Calculated properties

K2Hg7 (space group P-3m1) by DFT-r2SCAN -> D(E) averaged from about 0.4 eV below to about 0.4 eV above E_F 0.333 states/eV per atom
TiMoSe2Te2 (space group P-6m2), neutral Mo vacancy, 24-atom cell by rev-vdW-DF2 -> D(E) averaged from about 0.4 eV below to about 0.4 eV above E_F 0.881 states/eV per atom
Cd6SnSb (space group P4/mmm) by DFT-PBE -> D(E) averaged from about 0.4 eV below to about 0.4 eV above E_F 0.381 states/eV per atom, second-order elastic constant C11 56.99 GPa, second-order elastic constant C12 32.62 GPa, second-order elastic constant C13 46.59 GPa, second-order elastic constant C33 64.35 GPa, second-order elastic constant C44 -2.99 GPa
Cd4Se3S (space group Pm-3m), neutral selenium-on-sulfur antisite (SeS), 32-atom cell by DFT-PBEsol -> D(E) averaged from about 0.4 eV below to about 0.4 eV above E_F 0.141 states/eV per atom
SnGe (space group P3m1), titanium atom occupying a tin lattice site (TiSn) (site 2 of 3), 1 in 12 by DFT-PBE -> D(E) averaged from about 0.4 eV below to about 0.4 eV above E_F 0.259 states/eV per atom
HfWN2 (space group P-6m2), Sn substituting for W, 1 in 9 by DFT-r2SCAN -> D(E) averaged from about 0.4 eV below to about 0.4 eV above E_F 0.156 states/eV per atom
ZrTiSi4 (space group F222), W substituting for Ti, 25% W by SCAN -> D(E) averaged from about 0.4 eV below to about 0.4 eV above E_F 0.269 states/eV per atom
MgAg3 (space group Imm2) by DFT-PBE -> D(E) averaged from about 0.4 eV below to about 0.4 eV above E_F 0.299 states/eV per atom, intraband plasma frequency ω_p (isotropic average) 7.646 eV, direction-averaged resistivity scaling figure of merit (ρ_0λ) 10.13 10⁻¹⁶ Ω m², enthalpy of mixing ΔH_mix with respect to pure P63/mmc magnesium and P63/mmc silver -129.0 meV/atom
Cr2Te3 (space group R-3) by revPBE -> D(E) averaged from about 0.4 eV below to about 0.4 eV above E_F 0.336 states/eV per atom, DOS spin polarization near E_F 78.11 %, largest on-site spin moment 3.002 μB [experimental value: Cr2Te3 (trigonal, Cr-deficient NiAs-type, P-31c): ordered moment = 2.6 μB (for Cr, neutron diffraction)]
BeFeNiSi (space group F-43m), neutral Fe vacancy, 32-atom cell by DFT-PBEsol -> D(E) averaged from about 0.4 eV below to about 0.4 eV above E_F 0.417 states/eV per atom
Si2CGe (space group R3m), neutral germanium-site vacancy (VGe) (site 2 of 2), 32-atom cell by DFT-r2SCAN (remark: doubtful: the average over energy may be far from the value at the Fermi level itself, and can even change the other way) -> D(E) averaged from about 0.4 eV below to about 0.4 eV above E_F 0.146 states/eV per atom
rocksalt ZrN (space group Fm-3m) by DFT-PBE -> D(E) averaged from about 0.4 eV below to about 0.4 eV above E_F 0.327 states/eV per atom
CSi7 (space group R3m), Al substituting for C, 1 in 4 by PW91 -> D(E) averaged from about 0.4 eV below to about 0.4 eV above E_F 0.176 states/eV per atom
B1 LaS by optB88-vdW -> D(E) averaged from about 0.4 eV below to about 0.4 eV above E_F 0.507 states/eV per atom
skutterudite NiSb3 by DFT-r2SCAN -> D(E) averaged from about 0.4 eV below to about 0.4 eV above E_F 0.504 states/eV per atom
HfTiIr2Si4 (space group Pm), zinc atom occupying a silicon lattice site (ZnSi) (site 4 of 4), under +2% of biaxial strain in the (001) plane (on the ordered crystal's own axes), 25% Zn by DFT (LDA) -> D(E) averaged from about 0.4 eV below to about 0.4 eV above E_F 0.423 states/eV per atom
Hf2TiC3 (space group P-3m1), zirconium atom occupying a titanium lattice site (ZrTi), 1 in 4 by DFT-PBEsol -> D(E) averaged from about 0.4 eV below to about 0.4 eV above E_F 0.150 states/eV per atom
K3Ag (space group Pm-3m) by DFT-PBE -> D(E) averaged from about 0.4 eV below to about 0.4 eV above E_F 0.489 states/eV per atom
HfZrC2 (space group P4/mmm), neutral zirconium-on-hafnium antisite (ZrHf), 32-atom cell by TPSS -> D(E) averaged from about 0.4 eV below to about 0.4 eV above E_F 0.149 states/eV per atom
Hf2ZrCN2 (space group P3m1), neutral hafnium-on-zirconium antisite (HfZr), 24-atom cell by DFT-PBE -> D(E) averaged from about 0.4 eV below to about 0.4 eV above E_F 0.287 states/eV per atom
Si3CGe2 (space group I-4m2), antimony atom occupying a germanium lattice site (SbGe), 25% Sb by DFT (LDA) -> D(E) averaged from about 0.4 eV below to about 0.4 eV above E_F 0.214 states/eV per atom
D022 VAl3 (space group I4/mmm), germanium atom occupying an aluminum lattice site (Ge_Al) (site 2 of 2), 1 in 27 by LAK -> D(E) averaged from about 0.4 eV below to about 0.4 eV above E_F 0.192 states/eV per atom
Co2NiCu2Al5 (space group P4mm) by DFT-PBEsol -> D(E) averaged from about 0.4 eV below to about 0.4 eV above E_F 0.382 states/eV per atom, DOS spin polarization near E_F 3.46 %, largest on-site spin moment 0.416 μB
Al4Hf2C5 (space group R-3m), indium atom occupying an aluminum lattice site (InAl) (site 1 of 2), 8.33% In by BLYP -> D(E) averaged from about 0.4 eV below to about 0.4 eV above E_F 0.141 states/eV per atom